DFT results

ordered PbTi0.5Zr0.5O3 (space group P4/mmm) by DFT (PBE) => volume per atom 14 Å³/atom
AlTi2N (space group P63/mmc), -2% (0001) biaxial strain by DFT (PBEsol) => volume per atom 13 Å³/atom
cobalt(III) fluoride (space group R-3c), under +1.8% shear between [11-20] and [0001] by DFT (PBEsol) => net magnetic moment μ 0.5 μ_B/atom
ordered Hf0.5Ti0.5Se2 (space group Cmmm) by MACE-MPA-0 (machine-learned potential) => volume per atom 25 Å³/atom
HfSSe, 2D form by DFT-LDA (remark: doubtful) => CBM depth below vacuum 5.3 eV
Ga2Sn2S5 (space group P-3m1) by r2SCAN meta-GGA => DOS within ~0.2 eV of EF 0.166 states/eV per atom
Ba2BiTaO6 (space group R-3), +1% biaxial strain in the (0001) plane by revTPSS => E_strained − E_unstrained 2.097 meV/atom, half-trace of the in-plane stress tensor (compression negative) 2.265 GPa
Mo4SSe7 (space group P3m1), -1% biaxial strain in the (0001) plane by GFN1-xTB (tight binding) (remark: doubtful: it relaxed to a cell whose proportions differ from the given one's by over 8%) => theoretical smallest direct gap 0.766 eV
Si2TaGeO8 (space group Pmm2) by DFT (PBEsol) => mass per unit volume 5.576 g/cm3, average nearest-neighbour interatomic distance 1.810 Å, cell length a 2.796 Å, unit cell dimension b 3.586 Å, length of lattice vector c 13.00 Å, Si-site bond length averaged over the 4 nearest neighbours 1.772 Å
rutile niobium dioxide by WC => DOS within ~0.2 eV of EF 0.502 states/eV per atom
1T'-tantalum ditelluride (space group C2/m) by PBE+D3(BJ) => volume per atom 25 Å³/atom; vs experiment: volume = 26.32 Å³/atom (diffraction)
Sn5Cu3Au3Sb (space group P3m1) by MACE-MPA-0 (machine-learned potential) => E_f -0.1 eV per atom